How well do first-principles methods describe Cs2KBiCl6 (Fm-3m)?

Lattice constant a. Calculations give 11.24 Å with DFT-PBEsol. Measurements give 11.089 Å (powder, joint X-ray and neutron Rietveld refinement).

Band gap. Calculations give 3.95 eV with DFT-PBE, 3.95 eV with DFT-PBEsol, 4.45 eV with r2SCAN+rVV10, 4.99 eV with DFT-HSE06 and 5.73 eV with DD-RSH-CAM with spin-orbit coupling. In the lab it is 3.35 eV (optical gap, powder, diffuse reflectance).